First-principles data

r2SCAN-L predicts that a sheet of InGa3Se4 (space group P2/m) (2 layers) has an E_vac − E_VBM of 5.61 eV.
hybrid DFT (HSE06) gives AlAuLa(100) (space group Imm2) (6.9 Å film) (remark: doubtful: it includes the strain energy of another functional's geometry) a surface energy of 1.23 J/m^2.
hybrid DFT (HSE06) predicts that Cu4InLa (space group F-43m) has a calculated largest gap near EF of 0.372 eV and a calculated gap between the highest occupied and lowest unoccupied levels of 0.372 eV.
hybrid DFT (HSE06) gives a film, in (110) orientation, of Ni4Zn (about 12 Å thick ({210} on the underlying cubic axes)) (remark: doubtful) a work function φ of 4.15 eV.
DFT (PBEsol) gives CdHg2STe2(100) (space group Imm2) (4.5 Å film) an E_vac − E_VBM of 5.07 eV.
mTASK gives NbPdPtRh (space group I-4m2) an electronic DOS in a window of about ±0.4 eV centered on the Fermi energy of 0.575 states/eV per atom.
r2SCAN+rVV10 predicts that NbPd(110) (space group P4/mmm) (5.9 Å film) (remark: doubtful: it includes the strain energy of another functional's geometry) has a surface energy of 2.51 J/m^2.
HISS predicts that GaHPRb(11-20) (space group P3m1) (5.9 Å film) has a conduction band minimum below the vacuum level of 1.87 eV.
hybrid DFT (HSE06) predicts that the (11-20) surface of Pb3Sn2STe4 (space group R3m) (6.7 Å film) has an E_vac − E_VBM of 4.69 eV.
DFT (LDA) gives the (11-20) surface of ScPbIO6 (space group P312) (5.4 Å film) (remark: doubtful: it includes the strain energy of another functional's geometry) a surface energy of 1.17 J/m^2.
DFT (r2SCAN) gives a Bi-on-Sn substitution in inverse perovskite Ca3OSn (1 in 8) (remark: doubtful) a substitutional energy of -0.11 eV.
Experimentally, undoped As2Te3 (C2/m) has a band gap of 0.43 eV. rVV10 predicts that a Be-on-Te substitution (site 2 of 3) in alpha-As2Te3 (1 in 18) has a calculated largest gap near EF of 0.359 eV and a calculated gap between the highest occupied and lowest unoccupied levels of 0.359 eV.
SCAN gives Bi2HfSb (space group Cmc21) (remark: doubtful: it includes the strain energy of another functional's geometry) an energy relative to the composition-weighted average of HfBi3 and HfSb3 in their Cmcm forms of 4.108 meV per atom.
OFR2 gives La3P2Rh9 (space group P-3m1) an electronic DOS in a window of about ±0.4 eV centered on the Fermi energy of 0.620 states/eV per atom.
DFT (r2SCAN) predicts that a W-on-Ti substitution (14-fold site) in MnRh2Ti3 (space group P4/mmm) (1 in 12) has a substitutional energy of 1.67 eV.
DFT (r2SCAN) gives Cu5Pt3 (space group Cmmm) a cell parameter a of 7.224 angstrom, a b-axis lattice constant of 7.592 angstrom and a cell length c of 3.799 angstrom.
DFT (PBEsol) gives RbCaBrI2 (space group P21/m) a V/N of 40.8 Å³/atom.
hybrid DFT (HSE06) gives a Zr-on-Zn substitution in GeO3Zn ilmenite (1 in 8) (remark: doubtful: it includes the strain energy of another functional's geometry) a substitutional energy of -1.80 eV.
MS1 predicts that CNTa2(11-20) (space group P-6m2) (5.9 Å film) (remark: doubtful: it includes the strain energy of another functional's geometry) has a surface energy of 2.85 J/m^2.
hybrid DFT (HSE06) predicts that Ni4Rh(110) (space group I4/m) (4.0 Å film) (remark: doubtful: it includes the strain energy of another functional's geometry) has a surface energy of 1.78 J/m^2.
hybrid DFT (HSE06) predicts that AuBa2Mg(11-20) (space group R3m) (19.0 Å film) (remark: doubtful: it includes the strain energy of another functional's geometry) has a surface energy of 0.43 J/m^2.
HISS+SOC gives HfPtNiIn (space group F-43m) an electronic DOS in a window of about ±0.2 eV centered on the Fermi energy of 0.417 states/eV per atom and a ⟨vF⟩ of 5.748 10⁵ m/s.
DFT (r2SCAN) gives a neutral F vacancy in matlockite-type BaFCl (space group P4/nmm) (24-atom cell, from the pure elements) a formation enthalpy of 6.71 eV.
In experiments on EuI2 (Pnma), the volume is 41.82 Å³/atom (293 K, diffraction). DFT (r2SCAN) gives EuI2 (space group Pnma) a V/N of 42.3 Å³/atom.